DFT results

DFT-r2SCAN gives the (20-23) surface of Mg2Ni3Zn [P63/mmc] (non-spin-polarized) a surface energy σ of 1.63 J m-2.
r²SCAN+rVV10 with the gap of HSE06, with independent particles gives CuGaGeS4 [I-4] an optical constant k of the film at 365 nm of 0.82 and a refractive index n of the film at 365 nm of 3.28.
DFT-r2SCAN predicts that the (001) surface of Cu5Au4Al [P-1] has a surface energy σ of 1.22 J m-2.
Meep, on r²SCAN+rVV10 with the gap of HSE06 gives Sr3As4 [Fdd2] a wire-grid extinction ratio (ER) at λ = 365 nm of 20.1 dB and a WGP transmittance at 365 nm of 69 %.
DFT-HSE06 predicts that silica [I-42d] has a theoretical lowest direct bandgap of 7.71 eV. Experimentally, SiO2 (P42/mnm) has an optical gap of 8.75 eV (single crystal, 290 K, optical absorption threshold).
full matrix elements in PBEsol, on HSE06's bands gives cadmium indium sulfide [Fd-3m] an electron mobility calculated with full electron–phonon matrix elements of 550 cm²/Vs.
Boltzmann equation in r²SCAN predicts that frankdicksonite (barium fluoride) has a wave-like tunneling fraction of the lattice thermal conductivity at room temperature from the Boltzmann transport equation with r2SCAN of 1.50 %, a ratio of maximum to minimum directional lattice thermal conductivity at room temperature from the Boltzmann transport equation with the r2SCAN functional of 1.00, a minimum principal component of κ_ph(300 K) from the BTE at the r²SCAN level of 7.97 W/m-K, a mean relative phonon linewidth at room temperature (BTE, r2SCAN) of 2.64 % and a mean phonon thermal conductivity at room temperature calculated with the r2SCAN functional of 7.97 W/m-K. Measurements on it find a thermal conductivity of 0.109 W/(cm K) (single crystal, 305 K).
Boltzmann equation in r²SCAN predicts that MgBeTe2 [I-42d] has a ratio of maximum to minimum directional lattice thermal conductivity at room temperature from the Boltzmann transport equation with the r2SCAN functional of 1.15, a minimum principal component of κ_ph(300 K) from the BTE at the r²SCAN level of 14.56 W/m-K, a r2SCAN average phonon linewidth-to-frequency ratio at room temperature of 0.5 % and a Tr(κ_L)/3 at room temperature from DFT (r2SCAN) and the Boltzmann transport equation of 15.98 W/m-K.
DFT-HSE06 gives sodium hexahydroxogermanate [P-3] a theoretical band gap of 6.15 eV.
r²SCAN's bands fitted to HSE06's (with spin-orbit coupling) predicts that zinc indium sulfide [R3m] has an E_g used (HSE06+SOC) of 1.07 eV.
r²SCAN+rVV10 gives the (001) surface of Ag2CdSnSeS3 [Cm] (remark: may be polar) a surface energy σ of 1.01 J m-2.
DFT-HSE06 gives Ba2NdSbO6 [R-3] a cell volume per atom of 15.7 Å³ per atom. In experiments on Ba2NdSbO6 (Fm-3m), the volume is 15.59 Å³/atom (diffraction).
r²SCAN with independent particles and HSE06's gap, at long wavelengths gives SrYScTe4 [Pnma] an independent-particle birefringence Δn in the long-wavelength limit of 0.071 and a static refractive index in the independent-particle approximation of 2.85.
DFT-HSE06 predicts that Ba2VCl6 [P21/c] has a theoretical band gap of 4.38 eV.
r²SCAN+D4 predicts that 1T-silicon ditelluride has a magnetization M of 0.00 μ_B/atom.
ensemble Monte Carlo (on r²SCAN's valleys corrected by HSE06, with an input set by hand) predicts that alpha-SnSe [Pnma] (bands: hse06, direction: fastest, kelvin: 300, field: 100, length: 50, screening: 0.074) (remark: with an input chosen by hand, with couplings borrowed from higher states) has an electron mobility parallel to the electric field (Monte Carlo) of 87 cm²/Vs.
r²SCAN+rVV10 gives MgZn2S3 [Cmc21] an E_f of -1.19 eV per atom.
DFT-r2SCAN gives ZrTiC [C2/m] a r2SCAN square-wire resistivity ρ (w = 8 nm, T = 300 K, any SOC correction included) of 44.2 μΩ cm, a r2SCAN Drude scattering time τ of electrons at room temperature, including any SOC correction of 11.7 fs, an electrical resistivity due to phonon scattering at 77 K in the Ziman approximation, using r2SCAN with any correction for spin-orbit interaction of 3.51 μΩ cm, a plasma frequency ω_p (r²SCAN, with any spin-orbit correction) of 3.39 eV, a temperature coefficient of resistivity (TCR) due to electron-phonon scattering at room temperature of 0.422 % per K and a maximum-to-minimum directional resistivity ratio from r2SCAN with any spin-orbit coupling correction of 2.35.
DFT-r2SCAN predicts that CsBSe3 [P21/c] has an ion-clamped dielectric constant (r²SCAN) of 4.56.
DFT-r2SCAN predicts that perovskite calcium ruthenium trioxide (wavelength: 633, thickness: 10) has a CIE a* of -4, a colour coordinate b* of -10, a C* of 11, a flat-surface solar absorptance of 67 %, a daylight transmittance at a film thickness of 10 nm of 70 % and a width of the hyperbolic energy window of 0.00 eV.
r²SCAN+rVV10 gives HfAs2 [Pnma] a cell volume per atom of 18.6 Å³ per atom.
DFT-r2SCAN gives the (20-1) surface of Gd2Fe12P7 [Pm] a surface energy σ of 1.69 J m-2.
r²SCAN with the coupling to phonons gives zirconium carbosulfide MAX phase a Sommerfeld coefficient γ (r2SCAN, SOC-corrected where applicable) of 1.81 mJ/(mol K²).
DFT-HSE06 gives AsTeS2 [P1] a theoretical band gap of 2.26 eV.